Computed values

According to derived from a search for surface states (r2SCAN), AgAl$_2$CuTe$_4$ (space group I-4, No. 82) (remark: may differ on a face or cut of like energy) has a surface-to-bulk band gap ratio (semilocal DFT) of 100 %.

At the r2SCAN+rVV10 level, Ba$_2$Bi$_5$Rb (space group Cmc2$_1$, No. 36) shows an incompressibility of 24 GPa.

At the r2SCAN+rVV10 level, Cd$_8$Hg$_7$PtS$_8$Te$_8$ (space group P1, No. 1) shows an incompressibility of 50 GPa.

At the r2SCAN+rVV10 level, Cd$_3$PdSr$_4$ (space group P4/mmm, No. 123) shows an atomic volume of 30.1 Å3/atom.

At the r2SCANh level, Lu$_7$O$_{32}$ScTa$_8$ (space group C2, No. 5) shows a magnetic moment of 0.00 μ_B/atom.

According to r2SCAN+rVV10, MgSb$_2$Sr$_2$ (space group Cmc2$_1$, No. 36) has a G-modulus of 21 GPa and a Young's modulus (Y) of 53 GPa.

According to DFT-HSE06, Cr$_3$LiO$_8$ (space group Pnnm, No. 58) has a computed minimum direct band gap of 3.32 eV, a mass per unit volume of 3.37 g/cm3 and a signed distance to the hull of all other phases (positive above) of 55 meV per atom.

According to DFT-HSE06, GaPSe<sub>2</sub>S<sub>2</sub> (space group P2<sub>1</sub>/c) has a computed minimum direct band gap of 2.59 eV and a computed band gap in the presence of spin-orbit coupling of 2.54 eV.

According to DFT-r2SCAN, Lu$_2$Ni$_3$Si (space group P6$_3$/mmc, No. 194) has a mean formation energy of a set of vacancies of 1.59 eV.

According to r2SCAN+rVV10, AuPSi (space group R3m, No. 160) has a G-modulus of 43 GPa and a Young's modulus (Y) of 111 GPa.

According to DFT-HSE06, In$_5$P$_3$Te$_3$ (space group Cm, No. 8) has a ΔE$_f$ of -0.35 eV per atom.

At the HSEsol level, CrCu$_3$P$_{12}$Si$_8$ (space group P1, No. 1) shows an atomic volume of 17.9 Å3/atom.

According to r2SCAN, from the Fermi surface, B2 GaRh has a ⟨ω$_p$⟩ of 5.32 eV.

According to r2SCAN+rVV10, α-sodium aluminum dioxide has an interband spacing to the next-higher band at the electron band edge of 3.54 eV, a minimum VB1–VB2 splitting over states near the VBM of 0.00 eV, a hole effective mass in the lightest direction of 2.00 m₀, a largest principal effective mass of holes of 4.07 m₀, an absolute VBM offset between spin channels of 0.00 eV and an energy separation between the highest and second-highest valence bands at the VBM k-point of 0.20 eV.

According to DFT-r2SCAN, the (100) face of C$_4$Sc$_5$Zr (space group C2/m, No. 12) has a surface formation energy of 1.12 J/m^2.

At the DFT-r2SCAN level, Se$_8$Zr$_5$ (space group Cm, No. 8) shows a G-modulus of 20 GPa and a Young's modulus (Y) of 52 GPa.

According to DFT-r2SCAN, Ba5Cr5O14 (space group P-3m1) has a magnetic moment of 0.00 μ_B/atom.

According to DFT-r2SCAN, the (110) face of HfO$_{40}$Pb$_{24}$Ti$_7$ (space group P1, No. 1) has a surface formation energy of 0.56 J/m^2.

According to DFT-HSE06, jeppeite (potassium hexatitanate) has a computed band gap E$_g$ of 4.50 eV. In experiments on it, the band gap is 3.5 eV (powder).

At the DFT-HSE06 level, Mg$_2$P$_3$SbSi$_2$ (space group C2, No. 5) shows a computed band gap E$_g$ of 1.60 eV.

According to DFT-r2SCAN, TaW$_7$ (space group P4/mmm, No. 123) has a G-modulus of 146 GPa and a Young's modulus (Y) of 377 GPa.

According to RPBE, the (20-1) face of Bi$_5$InZn$_2$ (space group Cm, No. 8) (remark: relaxed again to a volume 9% larger than its try's) has an energy of adsorption of CO (GGA-RPBE) of -0.02 eV, an energy of adsorption of COOH (GGA-RPBE) of 0.01 eV and a RPBE adsorption energy difference (CO minus COOH) of -0.03 eV.

At the DFT-r2SCAN level, FeIr$_3$O$_8$ (space group Immm, No. 71) shows a magnetic moment of 0.29 μ_B/atom.

According to DFT-r2SCAN, the (111) face of Heusler InPd$_2$Sc has a surface formation energy of 1.48 J/m^2.

At the DFT-r2SCAN level, the (121) face of Co$_4$Ge$_4$Zr$_3$ (space group Immm, No. 71) (remark: on (121), next to Co and Zr) shows a H$_2$ dissociated-state energy with the fragments next to each other (r2SCAN meta-GGA) of -0.61 eV.

At the DFT-HSE06 level, YMn2O5 (space group Pbam) shows a computed band gap E$_g$ of 3.18 eV. Experimentally, it has an optical gap of 1.21 eV.

According to DFT-r2SCAN, KMn2N2 (space group I4/mmm) has an incompressibility of 45 GPa.

At the r2SCAN+rVV10 level, the (11-26) face of Ag$_3$PmTe$_3$ (space group R-3, No. 148) shows a surface formation energy of 0.51 J/m^2.

At the r2SCAN+rVV10 level, CaLa$_4$N$_4$ (space group I4/m, No. 87) (remark: the magnetic order is undecided) shows a magnetic moment of 0.11 μ_B/atom.

At the derived from HSE06, and from the study of doping limits (r2SCAN+rVV10, against HSE06's band edges) level, Cu$_2$HgSe$_2$SiTe$_2$ (space group Fmm2, No. 42) shows a Fermi energy range ΔE$_F$ between the two doping limits of 0.63 eV.

At the a hybrid's calculation of manganese's light (HSE06 ΔSCF on r2SCAN+U's structure, scaled to measurement) level, AgGaS$_5$Zn$_3$ (space group C222$_1$, No. 20) shows a Mn²⁺ emission energy of 2.079 eV.

According to DFT-r2SCAN, the (010) face of Ag$_3$CdIn (space group P2$_1$/m, No. 11) has an electron work function of 4.37 eV.